{"formula": "beta-PbO", "xc": "r²SCAN+rVV10", "maximum over directions of the lattice thermal conductivity (LTC) at room temperature using r²SCAN with a dispersion correction [W/(m K)]": 6.8}
{"formula": "monoclinic AgGaGe2Se6", "sg": "Cc, monoclinic", "case": "temperature: 300", "xc": "Boltzmann equation in PBEsol", "PBEsol-BTE average phonon linewidth normalized by frequency at room temperature [%]": 15.53}
{"formula": "zinc-blende ZnS", "sg": "F-43m, cubic", "xc": "a thermal average over PBEsol's bands (fitted to HSE06's, with spin-orbit coupling)", "hole conductivity effective mass (HSE06 bands) [m_e]": 0.876}
{"formula": "ilmenite-type CuVO3", "sg": "R-3, rhombohedral", "xc": "r²SCAN+U+rVV10", "G [GPa]": 36, "E-modulus [GPa]": 102}
{"formula": "tetragonal Ti5AlSb2", "sg": "I4/mcm, tetragonal", "case": "(100) slab", "xc": "r2SCAN meta-GGA", "surface formation energy [J m-2]": 1.58}
{"formula": "monoclinic Bi2HgO4", "sg": "C2/m, monoclinic", "xc": "r2SCAN meta-GGA", "crystal density [g/cc]": 9.51, "energy above the convex hull of competing phases [meV per atom]": 10, "atomization energy per atom [eV atom⁻¹]": 3.36}
{"formula": "cubic Sc6Ni16Ge7", "sg": "Fm-3m, cubic", "xc": "r²SCAN+rVV10", "crystal density [g/cc]": 7.47, "energy above the convex hull of competing phases [meV per atom]": -27, "atomization energy per atom [eV atom⁻¹]": 5.18, "DOS at EF [per eV per atom]": 0.65}
{"formula": "orthorhombic LuCuO3", "sg": "Pnma, orthorhombic", "xc": "Boltzmann equation in r²SCAN+U", "off-diagonal share of the phonon thermal conductivity at room temperature in an r2SCAN+U BTE calculation [%]": 4.43, "κ_lat anisotropy ratio (max/min) at room temperature from BTE calculations using r2SCAN with a Hubbard U correction": 2.03, "r2SCAN+U BTE phonon thermal conductivity κph in the direction of poorest heat conduction at room temperature [W/(m K)]": 5.01, "average phonon linewidth-to-frequency ratio at room temperature from the Boltzmann transport equation with r2SCAN+U [%]": 1.57, "directionally averaged κL at room temperature (BTE, r2SCAN+U) [W/(m K)]": 7.12}
{"formula": "orthorhombic Sr3AlSb3", "sg": "Cmce, orthorhombic", "xc": "Boltzmann equation in r²SCAN+rVV10", "relative coherence contribution to the lattice thermal conductivity at room temperature (BTE, r2SCAN) [%]": 10.65, "κL,max/κL,min at room temperature (r2SCAN, BTE)": 1.29, "lattice thermal conductivity along the least conductive direction at room temperature (BTE, r2SCAN) [W/(m K)]": 1.35, "average frequency-normalised phonon linewidth at room temperature (Boltzmann transport, r2SCAN) [%]": 1.39, "isotropically averaged lattice contribution to the thermal conductivity at room temperature (vdW-corrected r2SCAN) [W/(m K)]": 1.53, "measured": "thermal conductivity 1.1 W/(m K) (polycrystal, 297 K, less the electrons' part)"}
{"formula": "orthorhombic Cu2SiTe3", "sg": "Cmc21, orthorhombic", "xc": "r²SCAN+rVV10", "formation enthalpy [eV atom⁻¹]": -0.08}
{"formula": "orthorhombic Ni7Ge4", "sg": "Imm2, orthorhombic", "xc": "r2SCAN meta-GGA", "G [GPa]": 60, "E-modulus [GPa]": 163}
{"formula": "monoclinic Y2Fe2Si2B", "sg": "C2/m, monoclinic", "xc": "r2SCAN meta-GGA", "maximum local moment m_max [μB]": 1.15, "saturation magnetization [T]": 0.00, "Fermi-level spin polarization magnitude [%]": 0.00, "energy by which FM order is favored over the best competing order [meV per magnetic atom]": -29}
{"formula": "trigonal Ti6O", "sg": "P-31c, trigonal", "xc": "r2SCAN meta-GGA", "spread of the SC gap Δ(k) over the FS (r2SCAN, incl. any SOC correction) [%]": 122, "r2SCAN London penetration depth λL in the clean limit, including any SOC correction [nm]": 110, "r2SCAN superconducting coherence length in the clean limit, including any spin-orbit correction [nm]": 228, "λ × mean-squared phonon energy from r2SCAN (SOC correction included, if any) [meV²]": 236, "Allen–Dynes logarithmic average frequency [meV]": 16.4}
{"formula": "tetragonal NaCuO", "sg": "I4/mmm, tetragonal", "xc": "HSE06 hybrid DFT", "magnetization M [μB per atom]": 0.00}
{"formula": "cubic Rb3Bi", "sg": "Fm-3m", "case": "(111) surface", "xc": "r²SCAN+rVV10", "VBM depth below vacuum [eV]": 2.05}
{"formula": "cubic Sc2IrGa", "sg": "Fm-3m, cubic", "xc": "r2SCAN meta-GGA", "bulk modulus [GPa]": 129}